First-principles data

| compound | space group | case | experiment | theory | remark | result |
|---|---|---|---|---|---|---|
| wurtzite cadmium(II) selenide(10-10) surface | - | thickness t = 14.9 Å | - | rSCAN | doubtful: it includes the strain energy of another functional's geometry | surface energy γ 0.3 J m⁻² |
| PtSnZr2S8 | C2/m, no. 12 | sheet, 1 ML | - | PBE+D3(BJ) | - | effective mass of electrons 0.43 m₀ |
| C16 NiZr2 | - | - | a = 6.509, c = 5.259 Å (303 K, powder XRD) | DFT (PBE) | - | length of lattice vector a 6.499 Å; unit-cell parameter c 5.243 Å |
| Ge3Si7 | P1, no. 1 | neutral H interstitial (H_i), 30-atom supercell, Ge-rich conditions | - | LAK | doubtful: it includes the strain energy of another functional's geometry | formation enthalpy 1.8 eV |
| Ga3Al3As4Sb2(010) surface | Cm, no. 8 | thickness t = 18.8 Å | - | SevenNet-0 (machine-learned potential) | - | surface energy γ 0.6 J m⁻² |
| CaSi2 | C2/m | Y substituting for Ca, 1 in 12 | - | DFT (LDA) | - | average DOS within approximately ±0.4 eV of the Fermi level 0.303 states/eV per atom |
| Mo3WS8 | P-6m2, no. 187 | neutral vacancy on the Mo sublattice (VMo) (site 1 of 2), 48 atoms/cell | - | PBE+D3(BJ) | - | average nearest-neighbor outward relaxation at the defect site -0.016 Å; greatest distance moved by any host atom 0.028 Å |
| Co2PtPdSi4 | Pm | neutral Si-on-Pd antisite, 32-atom cell, from the pure elements | - | MACE-MPA-0 (machine-learned potential) | - | formation enthalpy 1.9 eV |